orthorhombic Pt1 Si1 Ti1 [No. 62] (constrained to the ZrPtSi lattice) was studied in DFT-PBEsol, where its bulk modulus B0 equals 127 GPa. monoclinic ZrO₂ [No. 14] was studied in DFT-PBEsol, where its calculated Eg (direct) equals 3.631 eV. In experiments on it, the smallest direct gap is 5.3 eV (monoclinic, electron energy loss spectroscopy). orthorhombic Mo1 O9 W2 [No. 65] ((001) in-plane biaxial strain of -0.5%) was studied in DFT-PBE, where its total energy per atom referenced to zero strain equals 1.257 meV/atom and its mean in-plane stress σ∥ (positive = tensile) equals -2.241 GPa. Within PW91, cubic Mn2 Se4 Zn1 [No. 227] (ε = +1.5% along [001], all other strain components zero) is found to have a magnetization M of 1.13 Bohr magnetons per atom. A 2D sheet of Ga1 Li1 Te2 (constrained to the InGaTe₂ lattice) was studied in PBE+SOC, where its average DOS within approximately ±0.2 eV of the Fermi level equals 0.911 states/eV per atom. rhombohedral Bi1 Sb1 Te3 [No. 160] ([112̄0] axis strained uniaxially by +0.75%) was studied in PBE+D3(BJ), where its total energy per atom referenced to zero strain equals 0.290 meV/atom and its σ_uniaxial (tensile > 0) equals 0.366 GPa. cubic Hf1 V1 [No. 221] was studied in vdW-DF-cx (remark: not the ground state), where its magnetization M equals 1.02 Bohr magnetons per atom. tetragonal Cu1 O2 Sn1 [No. 129] was studied in DFT-PBE, where its atomic volume equals 17.1 Å^3/atom. orthorhombic Hf1 N3 Ti2 [No. 71] ([100] axis strained uniaxially by +2.4%) was studied in DFT-PBE, where its average DOS within approximately ±0.2 eV of the Fermi level equals 0.424 states/eV per atom, its total energy per atom referenced to zero strain equals 7.130 meV/atom and its σ_uniaxial (tensile > 0) equals 9.264 GPa. Within vdW-DF, rhombohedral In3 N7 Sc4 [No. 166] (R3̄m ordering, 29% unlike pairs) is found to have an enthalpy of formation of -1.16 eV atom⁻¹. Within DFT-r2SCAN, Pb6C5Ge [P3m1] (remark: doubtful: the average over energy may be far from the value at the Fermi level itself, and can even change the other way) is found to have an average DOS within approximately ±0.4 eV of the Fermi level of 0.173 states/eV per atom. Within DFT-HSE06, a 2D sheet of Cl2 Zn1 is found to have a calculated band gap of 5.82 eV.